Task: estimate the HSE result for tetragonal Cu2InAlSe4 (space group I-4).
Answer: calculated E_gap 1.48 eV

Task: estimate the r²SCAN result for δ-TaNi3.
Answer: volume per atom 12.0 Å³/atom
Experimentally, it has a volume of 12.22 Å³/atom (diffraction).

Task: estimate the r2SCAN+rVV10 result for the (110) surface plane of tetragonal CaCr4C4 (space group I4/m).
Answer: surface energy 2.11 J/m2

Task: estimate the r²SCAN result for hexagonal ytterbium disilicide (space group P6/mmm).
Answer: net spin moment 0.00 μB/atom

Q: What does r2SCAN+rVV10 give for ThCr2Si2-type BaCo2As2 (space group I4/mmm)?
A: The maximum local magnetic moment is 1.07 Bohr magnetons, the J_s is 0.00 T, the magnitude of the spin polarization at the Fermi level is 0.00 % and the lowest energy among non-FM spin configurations, referenced to FM is -9 meV per magnetic atom.

Task: estimate the r²SCAN result for orthorhombic CaCrO4·H2O (space group Pbca).
Answer: calculated E_gap 3.17 eV

Q: What does r²SCAN give for cubic TiVRe2 (space group Fm-3m)?
A: The volume per atom is 14.3 Å³/atom.

Task: estimate the r²SCAN result for orthorhombic ScMnGe (space group Pnma).
Answer: volume per atom 17.4 Å³/atom

Task: estimate the r2SCAN+rVV10 result for trigonal InSiS3 (space group P-31m).
Answer: enthalpy of formation -0.73 eV per atom

Q: What does HSE give for orthorhombic ScNbN2 (space group Pnma)?
A: The calculated E_gap is 0.00 eV.

Task: estimate the r²SCAN result for trigonal Zn17MnW18N36 (space group P-3m1).
Answer: compression modulus 289 GPa

Q: What does the study of a defect (r2SCAN, against HSE06's band edges) give for Sn on In's site in bixbyite In2O3 (space group Ia-3)?
A: The defect formation energy at mid-gap under the most favorable growth conditions is -1.75 eV.

Q: What does r²SCAN give for monoclinic Nb5Mo5Si6 (space group Cm)?
A: The lowest antisite pair formation energy is -0.46 eV.

Task: estimate the revTPSS result for TaMoN (space group P4/nmm).
Answer: enthalpy of formation -0.83 eV per atom

Q: What does r2SCAN+U give for the (110) surface plane of tetragonal MgGaVO4 (space group P4_122)?
A: The E_ads(H) on an anion is -0.97 eV.

Task: estimate the r²SCAN result for tetragonal Y7Sn3C2 (space group I4/mmm).
Answer: calculated E_gap 0.00 eV

Task: estimate the r²SCAN result for GeMoO2 (space group R-3m).
Answer: compression modulus 150 GPa

Q: What does r2SCAN+rVV10 give for orthorhombic NaAuTe (space group Cmcm) (spin-restricted)?
A: The volume per atom is 28.1 Å³/atom.
When NaAuTe (P63/mmc) is measured, the volume is 25.54 Å³/atom (diffraction).

Task: estimate the r²SCAN result for cubic ThGe (space group Fm-3m).
Answer: crystal density 8.95 g/cm3, cohesive energy E_c 5.82 eV per atom and DOS at the Fermi level 0.235 per eV per atom
Measurements on it find a density of 9.17 g/cm³ (theoretical).

Task: estimate the r2SCAN+U+rVV10 result for the (001) surface plane of tetragonal MgNi2O4 (space group I4_1/amd) (remark: may be polar).
Answer: surface energy 1.38 J/m2

Task: estimate the r2SCAN+rVV10 result for alpha-Bi2O2(SeO3).
Answer: electron polaron level depth (E_CBM − ε_pol) 2.59 eV, self-trapping energy of the electron polaron 0.44 eV and small electron polaron binding energy on a metal or metalloid site 0.00 eV

Q: What does r²SCAN give for the (001) surface plane of delta′-strontium metasilicate (space group P2_1/c)?
A: The valence band maximum below the vacuum level is 6.19 eV.

Q: What does GGA-PBEsol give for orthorhombic Ti4Ni2P3 (space group Amm2)?
A: The G-modulus is 111 GPa and the E is 280 GPa.

Task: estimate the r2SCAN+U result for monoclinic Cs4Fe2O5 (space group C2/c).
Answer: net spin moment 0.00 μB/atom